Computed values

With GGA-PBE, we obtain for an isolated sheet of BiSc2SbSe2Te4 (remark: doubtful) an electron band mass of 0.33 m0.
With PET-OMAD-S (machine-learned potential), we obtain for Sc4InN5 [I4/m] a B0 of 197 GPa.
With LAK, we obtain for CsPt2Se3 [R-3m] a theoretical Eg of 1.27 eV.
Calculations on a neutral vacant zinc site (VZn) in cubic zinc(II) sulfide (supercell size: 32 atoms) with GGA-PBE yield an average outward movement of the atoms coordinating the defect site of -0.045 angstrom and a largest host-atom relaxation distance of 0.056 angstrom.
With revPBE, we obtain for a (11-20) slab of YNbN2S [P-6m2] (film thickness 7.3 Å) a valence band maximum below the vacuum level of 5.36 eV.
With GGA-PBEsol, we obtain for a (100) slab of AgCuAl [Imm2] (film thickness 9.1 Å) a surface energy of 1.54 J m⁻².
Calculations on a (110) slab of Ta3Ti [Fm-3m] (film thickness 9.3 Å) with r²SCAN yield a surface energy of 2.35 J m⁻².
Calculations on substitutional cobalt (CoMn) in Mn (manganese metal) [Fm-3m] (sublattice concentration 1/27) with GGA-PBEsol (remark: doubtful) yield a substitution energy of -0.04 eV.
Calculations on Pb2STe [C2/m] with GGA-PBE (remark: doubtful: it includes the strain energy of another functional's geometry) yield a heat of formation of -0.42 eV per atom.
Calculations on a (11-20) slab of GaAl2As3 [P3m1] (film thickness 4.0 Å) with HSE06@PBE yield a theoretical Eg of 2.48 eV.
Calculations on a (001) slab of CaC2-type barium dioxide (film thickness 16.9 Å) with LAK (remark: doubtful: it includes the strain energy of another functional's geometry) yield a surface energy of 0.38 J m⁻².
With MACE-MPA-0 (machine-learned potential), we obtain for a (010) slab of AuCdSn8 [C222] (film thickness 17.7 Å) a surface energy of 0.37 J m⁻².
With GGA-PBEsol, we obtain for a (001) slab of RuNiGe2 [P2_1/m] (film thickness 6.3 Å) a surface energy of 1.80 J m⁻².
Calculations on the neutral oxygen self-interstitial (O_i) in InCu3O2 [R-3m] (supercell size: 24 atoms) with GGA-PBE (remark: doubtful: the result may have an error that comes from the set-up or the analysis) yield a largest host-atom relaxation distance of 2.419 angstrom.
With GLLB-SC, we obtain for an isolated sheet of Hf2SSe3 [P-3m1] (1L) a theoretical smallest valence-to-conduction band gap at the same k-point of 1.512 eV. In experiments on bulk Hf2SSe3 (alloy, P-3m1), the band gap is 1.35 eV (300 K, optical absorption edge).
Calculations on a neutral vacant bismuth site (VBi) in GeBiSbTe4 [R3m] (28-atom supercell, referenced to the pure elements) with rev-vdW-DF2 yield a formation energy of 1.94 eV.
Calculations on a (110) slab of Ca3BN3 [P4/mmm] (film thickness 7.6 Å) with revPBE yield an E_vac − E_CBM of 1.22 eV.
With PET-OMat-S+D3(BJ) (machine-learned potential), we obtain for a neutral vacant selenium site (VSe) in Mo2S2SeTe [P3m1] (24-atom supercell, referenced to the pure elements) a formation energy of 3.26 eV.
With GGA-PBEsol, we obtain for a mercury-on-gallium substitution (HgGa) in a sheet of GaSe (gallium(II) selenide) (in-plane strain εxx = εyy = -1%, 12.5% Hg) a thickness between the outermost atoms of 5.052 angstrom, an average distance from the dopant site to its 4 nearest neighbors of 2.632 angstrom and a per-atom area change ΔA/A0 of 0.000 %.
With WC, we obtain for a (010) slab of Mg2CdZnO4 [Cm] (film thickness 6.7 Å) a theoretical smallest valence-to-conduction band gap at the same k-point of 1.827 eV.
With LDA, we obtain for an iodine-on-bromine substitution (IBr) in CaCl2-type calcium dibromide (sublattice concentration 1/16) (remark: doubtful: it includes the strain energy of another functional's geometry) a substitution energy of 0.67 eV.
With MACE-MPA-0 (machine-learned potential), we obtain for Hf4TiSnSiGeO16 [Pmmm] a mean atomic volume of 11.4 A^3/atom.
Calculations on an aluminum-on-platinum substitution (AlPt) in a sheet of PtS2 (platinum(IV) sulfide) (25% Al doping) with GGA-PBEsol yield a thickness between the outermost atoms of 2.525 angstrom, an average distance from the dopant site to its 6 nearest neighbors of 2.413 angstrom and a per-atom area change ΔA/A0 of -1.878 %.
With GGA-PBE, we obtain for InGaScAlO6 [R3] a theoretical Eg of 2.90 eV.
With GGA-PBEsol, we obtain for 2H-germanium an a-axis length of 3.998 angstrom and a lattice constant c of 6.593 angstrom. In experiments on Ge (P63/mmc), a = 3.986, c = 6.577 Å (nanostructure, synchrotron X-ray diffraction).
Calculations on a neutral gallium-on-yttrium antisite defect (GaY) (site 3 of 3) in Y6ScGaN8 [C2/m] (supercell size: 32 atoms) with GGA-PBE yield a theoretical maximum bandgap in the neighbourhood of the Fermi energy of 0.662 eV and a theoretical electronic gap between occupied and empty levels of 0.662 eV.
With PBE0@PBE, we obtain for a (11-20) slab of MgZnSSe [P3m1] (film thickness 10.1 Å) a valence band maximum below the vacuum level of 7.13 eV.
With GGA-PBEsol, we obtain for GaAl5P5As [Cm] a heat of formation of -0.52 eV per atom.
Calculations on a boron-on-silicon substitution (BSi) in 3C-carborundum [F-43m] (sublattice concentration 1/27) with GGA-PBE yield an a-axis length of 4.368 angstrom, an average distance from the dopant site to its 4 nearest neighbors of 1.765 angstrom and a relative change in volume per atom of -1.224 %.
Calculations on a (110) slab of TaVC2 [P4/mmm] (film thickness 8.6 Å) with r²SCAN (remark: doubtful: it includes the strain energy of another functional's geometry) yield a surface energy of 1.41 J m⁻².
With GGA-PBEsol, we obtain for a (110) slab of B1 aluminium nitride (film thickness 4.3 Å) a surface energy of 3.72 J m⁻².
Calculations on a silicon-on-aluminum substitution (SiAl) in AlBNP [P-6m2] (sublattice concentration 1/9) with PBE+D3(BJ) yield an a-axis length of 3.149 angstrom, a lattice constant c of 6.336 angstrom, an average distance from the dopant site to its 3 nearest neighbors of 1.709 angstrom and a relative change in volume per atom of -3.466 %.